NbPBr (P-6m2) was studied in DFT (r2SCAN) (remark: doubtful), where its density of states within about 0.2 eV of the Fermi level equals 0.389 states/eV per atom.
ZrTi<sub>2</sub>V<sub>2</sub>N<sub>5</sub> (Immm) (+0.5% biaxial strain in the (001) plane) was studied in SevenNet-l3i5 (machine-learned potential), where its volume equals 9.7 Å³/atom.
Zn<sub>2</sub>SeS (P3m1) (-2% uniaxial strain along [11-20]) was studied in r2SCAN+D3(BJ)-ATM (remark: without LO-TO splitting), where its highest zone-center phonon equals 340 cm-1.
YBiAl<sub>2</sub>O<sub>6</sub> (R32) was studied in DFT-PBE, where its hole mass (harmonic mean over directions) equals 1.292 m_e.
PdCoOSe (R3m) was studied in CHGNet 0.3.0 (machine-learned potential), where its volume equals 14.8 Å³/atom.
CoAu<sub>2</sub>AgSn<sub>4</sub> (P2/m) (-1% uniaxial strain along [010]) was studied in DFT-PBEsol, where its magnetic moment equals 0.05 μB/atom.
Pb<sub>3</sub>V<sub>2</sub>O<sub>7</sub> (I4/mmm) was studied in DFT-PBEsol, where its formation energy equals -1.78 eV/atom.
Ba<sub>2</sub>ZrTiO<sub>6</sub> (P4/mmm) (at 4 GPa) was studied in PBEsol+D3(BJ), where its volume equals 13.0 Å³/atom.
Within HSE06+D3(BJ)-ATM, luzonite Ga<sub>3</sub>AlAs<sub>4</sub> (P-43m) (+2.4% biaxial strain in the (001) plane, other dimensions held) is found to have a calculated smallest direct gap of 1.175 eV. Experimentally, Ga0.75Al0.25As (alloy, F-43m) has a band gap of 1.81 eV (film, 300 K, direct, reflectivity).
Within DFT (LDA), Mg<sub>3</sub>Zn<sub>5</sub>O<sub>8</sub> (Pm) (+2% uniaxial strain along [001]) is found to have a calculated band gap of 1.53 eV.
Within TPSS, NiAg (P-6m2) (remark: doubtful) is found to have a magnetic moment of 0.14 μB/atom.
Within hybrid DFT (HSE06), tetragonal BaTiO<sub>3</sub> (P4mm) is found to have a calculated smallest direct gap of 3.665 eV. In experiments on BaTiO3 (P4mm), the smallest direct gap is 3.13 eV (tetragonal, single crystal, 298 K, from k^2 extrapolation, optical absorption edge).
CuAu-type CuInTe<sub>2</sub> was studied in DFT-PBE (remark: doubtful: it includes the strain energy of another functional's geometry), where its energy relative to the I-42d structure equals 2.78 meV/atom.
Within MACE-MPA-0 (machine-learned potential), Cd<sub>5</sub>SSe<sub>4</sub> (R3m) (+3% biaxial strain in the (001) plane, other dimensions held) is found to have an energy relative to the unstrained cell of 14.52 meV/atom and a mean in-plane stress, positive in tension of 2.489 GPa.
Within rSCAN, WC-type VN is found to have a density of states at the Fermi level of 0.107 states/eV per atom and an energy relative to the rocksalt structure of -204.5 meV/atom.
Within LDA+U, FePO4 (Cmcm) (spins ferromagnetic) is found to have a largest spin moment on one atom of 4.219 μB. In experiments on FePO4 (Pnma), the ordered moment is 4.15 μB (for Fe, at 2 K, by neutron diffraction, on a powder).